## TaPd6In (P4/mmm)
PBEsol results
formation energy: -0.6 eV/atom

## Os3As2 (P-3m1), sheared by +3% between the [0001] and [11-20] axes
PBEsol results
D(E) averaged from about 0.2 eV below to about 0.2 eV above EF: 0.702 states/eV per atom
E(ε) − E(0): 4.035 meV/atom
σ_shear: 2.754 GPa

## Cu2Ga2Ge (P-3m1)
r²SCAN results
atomic volume: 15 Å³/atom

## SrZnInGa2 (Imm2)
N12 results
atomic volume: 22 Å³/atom

## Ta2NbN3 (Amm2)
optB86b-vdW results
atomic volume: 11 Å³/atom

## FeAs2 (Pnnm)
BEEF-vdW results
atomic volume: 15 Å³/atom
experimental value: volume 15.24 Å³/atom (diffraction)

## Mg3Pt2Au (P4/mmm)
PBEsol+SOC results
D(E) averaged from about 0.2 eV below to about 0.2 eV above EF: 0.256 states/eV per atom

## Ta2WCo (Fm-3m), in the Ta2WRu lattice
rSCAN results
net spin moment: 0.3 μB per atom